{"formula": "orthorhombic Gd3Si2O8Br", "sg": "Ima2", "xc": "r²SCAN", "calculated band gap [eV]": 3.75}
{"formula": "rhombohedral PtCu6", "sg": "R-3m", "xc": "r²SCAN", "energy of formation [eV/atom]": -0.05}
{"formula": "rhombohedral iridium trioxide (IrO3)", "sg": "R-3c", "case": "Cl interstitial (Cl_i)", "xc": "r²SCAN", "volume that one added Cl atom takes up [Å³]": 24.8, "change of the cell's net moment with one Cl atom added [μB]": 0.00}
{"formula": "cubic ordered Mg0.25Cd0.75Te", "sg": "P-43m", "xc": "HSE", "calculated band gap [eV]": 1.99}
{"formula": "tetragonal LaAu2Si2", "sg": "I4/mmm", "xc": "r²SCAN", "energy of formation [eV/atom]": -0.69}
{"formula": "tetragonal ordered Hg0.75Zn0.25Te", "sg": "I-42m", "xc": "QSGW with the vertex", "band gap by QSGW with the vertex [eV]": 0.59, "least direct gap by QSGW with the vertex [eV]": 0.59}
{"formula": "monoclinic Sr2LaBiO6", "sg": "P21/c", "xc": "HSE", "calculated least direct gap [eV]": 3.85, "calculated band gap with spin-orbit coupling [eV]": 3.47}
{"formula": "Hf3Ge", "sg": "P42/n", "case": "interstitial C", "xc": "r²SCAN", "binding energy of one added C atom [eV]": 0.70, "volume that one added C atom takes up [Å³]": 3.4, "change of the cell's net moment with one C atom added [μB]": 0.00}
{"formula": "orthorhombic Na2CuP(100) surface", "sg": "Cmcm", "xc": "r2SCAN+rVV10", "ionization energy [eV]": 2.36}
{"formula": "tetragonal CuInSnS4(001) surface", "sg": "P4122", "xc": "r2SCAN+rVV10", "ionization energy [eV]": 5.72}
{"formula": "BSe", "sg": "R-3m", "xc": "HSE06+D3", "net moment [μB/atom]": 0.00}
{"formula": "orthorhombic ZrTiPd", "sg": "Amm2", "xc": "r2SCAN+rVV10", "bulk modulus [GPa]": 138}
{"formula": "hexagonal MgRh3B2", "sg": "P6/mmm", "xc": "r²SCAN", "density [g/cm³]": 7.86, "energy above competing phases [meV/atom]": 23, "cohesive energy [eV/atom]": 5.58, "states at Fermi level [per eV per atom]": 0.17}
{"formula": "Mg5ZnN4", "sg": "Pmmn", "xc": "r2SCANh", "calculated least direct gap [eV]": 2.18, "density [g/cm³]": 3.35, "energy above competing phases [meV/atom]": 96}
{"formula": "monoclinic Zr2CuSb3", "sg": "P21/m", "xc": "r2SCAN+rVV10", "volume [Å³/atom]": 22.3, "experiment": "Zr2CuSb3 (P-4m2): volume = 22.51 Å³/atom (diffraction)"}
{"formula": "trigonal Bi4SnTe7", "sg": "P-3m1", "xc": "HSE06+D3", "volume [Å³/atom]": 32.0}
{"formula": "rhombohedral Ba2BiSbO6", "sg": "R-3", "xc": "r2SCAN+rVV10", "volume [Å³/atom]": 15.6, "experiment": "volume = 15.66 Å³/atom (diffraction)"}
{"formula": "Bi3SbTe6", "sg": "P21/m", "xc": "HSE", "calculated least direct gap [eV]": 1.00, "calculated band gap with spin-orbit coupling [eV]": 0.52}
{"formula": "AgPb15Zr16O48", "sg": "R3", "xc": "r²SCAN", "shear modulus [GPa]": 52, "Young's modulus [GPa]": 134}
{"formula": "monoclinic Cu2HgSiTe3Se(010) surface", "sg": "Cm", "xc": "RPBE", "remark": "relaxed again to a volume 9% larger than its try's", "adsorption energy of H by RPBE [eV]": 0.62}
{"formula": "pyrite-type MgSe2", "xc": "r²SCAN", "electronic permittivity by r2SCAN": 6.42}
{"formula": "Y2CS", "sg": "R-3m", "xc": "HSE", "net moment [μB/atom]": 0.00}
{"formula": "rhombohedral CsSmSe2", "sg": "R-3m", "xc": "r2SCAN+rVV10", "density [g/cm³]": 5.52, "energy above competing phases [meV/atom]": -95}
{"formula": "orthorhombic Mg2Ag5Al", "sg": "Pbam", "xc": "RPBE", "adsorption energy of O by RPBE [eV]": -0.661}